Calculated properties

Ru₂Co₃Ni (112̄0) (P3m1, No. 156), 5.2 Å film by HSEsol -> computed VBM–CBM gap 0.00 eV
tetragonal YNbO₄ (001) (I4₁/a, No. 88), 10.9 Å film by MACE-MPA-0 (machine-learned potential) -> surface formation energy 0.73 J/m^2
BeCdZn₂S₄ (Cm, No. 8), Se incorporated on the S sublattice (site 1 of 8), 1 in 16 by TM -> computed maximum bandgap in the neighbourhood of the Fermi energy 1.950 eV, computed electronic gap between occupied and empty levels 1.950 eV
CaAuBiSe₃ (001) (P2₁/m, No. 11), 9.5 Å film by SCAN+rVV10 -> ionisation energy 5.37 eV
Sr₂CaI₆, neutral vacant Sr site in a sheet, 45-atom cell by r2SCAN+D3(BJ)-ATM -> total spin moment per cell 2 μ_B, largest atomic spin magnetic moment 0.432 μ_B
Sr₄Hf₃TiO₁₂ (P1̄, No. 2) by DFT (PBEsol) -> unit-cell parameter a 5.687 angstrom, b lattice parameter 5.697 angstrom, c 8.060 angstrom
LaCeCuO₄ (Cmcm, No. 63) by r2SCAN meta-GGA -> spin polarization P close to the Fermi level 78.59 %, largest atomic spin magnetic moment 0.527 μ_B
YNiAu (P2₁/c, No. 14) by r2SCAN meta-GGA -> minimum nearest-neighbour distance 2.312 angstrom
HgTeSe₂, Sb incorporated on the Se sublattice in a sheet, 1 in 24 by HSE06 hybrid DFT -> computed maximum bandgap in the neighbourhood of the Fermi energy 1.700 eV, computed electronic gap between occupied and empty levels 0.379 eV, total spin moment per cell 1 μ_B, largest atomic spin magnetic moment 0.127 μ_B
LiFeW₂O₈ (C2/c, No. 15) by PBEsol+U (remark: not the ground state) -> largest atomic spin magnetic moment 4.144 μ_B; vs measured: ordered moment = 4.2 μB (monoclinic wolframite-type double tungstate, for Fe, 5 K, neutron powder diffraction)
MgCrFe₂B₄ (Pmmm, No. 47) by DFT (PBEsol) -> total spin moment per cell 8.087 μ_B, largest atomic spin magnetic moment 1.033 μ_B
Y₂Pd₅Si₂ (P4/mmm, No. 123), Sn incorporated on the Si sublattice, 1 in 8 by r2SCAN+SOC (remark: doubtful: it includes the strain energy of another functional's geometry) -> energy of substitution 1.21 eV
MgRuIrSn (F4̄3m, No. 216), neutral vacant Ru site, 32-atom cell, from the pure elements by vdW-DF-cx (remark: doubtful: it includes the strain energy of another functional's geometry) -> formation energy E_f 0.06 eV
NaGeP (P3m1, No. 156), neutral Ge on the P site, 72-atom cell by DFT (PBEsol) -> total spin moment per cell 0.946 μ_B, largest atomic spin magnetic moment 0.100 μ_B
NiAl₄ (110) (I4/mmm, No. 139), 7.8 Å film by optB86b-vdW (remark: doubtful) -> mean density of states in a window of roughly ±0.2 eV centred on EF 0.570 states/eV per atom
Mo₂P₃ (P6̄m2, No. 187), As incorporated on the P sublattice (6-fold site), 1 in 21 by r2SCAN meta-GGA -> mean density of states in a window of roughly ±0.4 eV centred on EF 0.202 states/eV per atom
CoCuSn₄ (101) (P4/mmm, No. 123), 10.8 Å film by HSE12s (remark: doubtful: it includes the strain energy of another functional's geometry) -> surface formation energy 0.60 J/m^2
MgV₂O₂F₈, neutral vacant F site (site 2 of 3) in a sheet, 26-atom cell by r2SCAN meta-GGA (remark: doubtful) -> ionisation energy 6.68 eV
Hf₂Pt₂S₃Se₅, neutral S on the Pt site in a sheet, 36-atom cell, from the pure elements by r2SCAN meta-GGA -> formation energy E_f 2.64 eV
HgZn₂SSe₂ (Cm, No. 8) by PET-MAD-S 1.6 (machine-learned potential) -> cell volume per atom 23.6 A^3/atom
Mn₂Ga₂Se₅, Si incorporated on the Ga sublattice in a sheet, 25% Si by r2SCAN meta-GGA (remark: not the ground state) -> thickness d from the bottommost to the topmost atom 12.61 angstrom, mean dopant–neighbour distance over the 4 closest atoms 2.345 angstrom, relative variation of the area per atom 1.815 %
TiNbZn₆ (P4/mmm, No. 123) by DFT (PBEsol) -> mean density of states in a window of roughly ±0.4 eV centred on EF 0.546 states/eV per atom
Ga4SiO8 (C2/m), (001) surface, 15.1 Å film by r2SCAN meta-GGA -> computed VBM–CBM gap 1.79 eV
SrAu₆Ga₂ (C2/m, No. 12), neutral vacant Sr site, 36-atom cell, from the pure elements by r2SCAN meta-GGA -> formation energy E_f 3.71 eV